First-principles data

Crystal & Space group & Case & Functional & Remark & Result & observed \\
\hline
SrPb2N2 & P-3m1 & - & PET-MAD-S 1.6 (machine-learned potential) & - & bulk modulus 31 GPa & - \\
Zn3Cd2S2Te3 & Cm & - & MGGAC & - & theoretical minimum direct energy gap 1.752 eV & - \\
La2Pd2Au3 & C2/m & -1.5% biaxial strain in the (010) plane & r2SCAN & - & longest Au–X distance (X = first-shell neighbor) 3.312 Å; strain perpendicular to the (010) plane 1.993 % & - \\
C8H9NO & P-1 & - & HISS & - & theoretical VBM–CBM gap 4.96 eV & - \\
Ga6Al2Se5S3 & P3m1 & - & LDA & - & hole effective mass (harmonic mean over directions) 0.346 m_0 & - \\
RbMgBiCl6 & P312 & 1.5 GPa & HSE06 & - & volume strain εV -8.834 % & - \\
PtCoCu2Al6 & P3m1 & - & LAK & - & theoretical VBM–CBM gap 0.00 eV & - \\
CaHfS3 & R-3 & - & PBEsol & - & ΔEf -1.80 eV atom⁻¹ & - \\
BC8 elemental silicon & - & +1.5% strain applied along the [110] axis & PBEsol & - & average volume per atom 18.2 Å^3/atom & unstrained Si (Ia-3): volume 18.26 Å³/atom (diffraction) \\
CsHg4Bi3 & P4/mmm & - & HSE06 & doubtful: it includes the strain energy of another functional's geometry & ΔEf -0.11 eV atom⁻¹ & - \\
Zr2Ni3Cu3 & R32 & - & EAM (force field) & - & min. optical phonon freq. at Γ (imag. as negative) 62.22 cm⁻¹ & - \\
Ba2CdN2 & I4/mmm & +1% strain applied along the [110] axis & PBEsol & doubtful: the gap is so narrow that the bands may be inverted & effective mass of electrons 0.80 m_0 & - \\